When ordered Hf0.5Ti0.5O2 (space group Pmma) is calculated with r2SCAN+U, the V/N is 12.7 Å³/atom. We ran HSE06+D3 on Bi3Sc3Mo2Se13 (space group P312) and found that its V/N is 23.8 Å³/atom. We ran r2SCAN on Ir3Be2Al (space group P-3m1) and found that its V/N is 11.8 Å³/atom. We ran r2SCAN+rVV10 on Mg3In2AlP3Se2S (space group Pmn21) and found that its V/N is 24.2 Å³/atom. We ran r2SCAN+D4 on GaTeBr (space group P3m1) and found that its V/N is 32.5 Å³/atom. We ran r2SCAN+rVV10 on Hf2GaGe2Te (space group Cmcm) and found that its V/N is 19.2 Å³/atom. We ran r2SCAN on body-centered cubic niobium metal (no spin) and found that its V/N is 18.0 Å³/atom. Experiment gives Nb (Im-3m) a volume of 18.56 Å³/atom (diffraction). When Zr2MnIr5B2 (space group P4/mbm) is calculated with r2SCAN, the V/N is 13.8 Å³/atom.